Calculated properties

hexagonal TaRu7 (No. 187) was studied in r²SCAN, where its atomic volume equals 14 Å3/atom.

BaIrIn4 (Pmma) was studied in rev-vdW-DF2, where its atomic volume equals 25 Å3/atom. When it is measured, the volume is 25.03 Å³/atom (273 K, diffraction).

Within r²SCAN, monoclinic Y2Ir2Sn (No. 15) is found to have an atomic volume of 22 Å3/atom.

Within r²SCAN, L10 FePt is found to have an atomic volume of 14 Å3/atom. As measured, it has a volume of 13.70 Å³/atom (diffraction).

monoclinic Mg2HgTe3 (No. 9) was studied in r²SCAN, where its atomic volume equals 34 Å3/atom.

trigonal Tm2O2(CN2) (No. 164) was studied in r2SCAN+rVV10, where its atomic volume equals 13 Å3/atom.

rhombohedral Ti4MoC4N (No. 166) was studied in r²SCAN, where its atomic volume equals 10 Å3/atom.

Within r²SCAN, tetragonal LiFeAs (No. 129) is found to have an atomic volume of 16 Å3/atom. When it is measured, the volume is 14.94 Å³/atom (100 K, diffraction).